Calculated properties

MnO2 [P42/m]; HSE06; calculated band gap: 3.2 eV; vs experiment: MnO2 (P42/mnm): band gap = 0.26 eV (powder)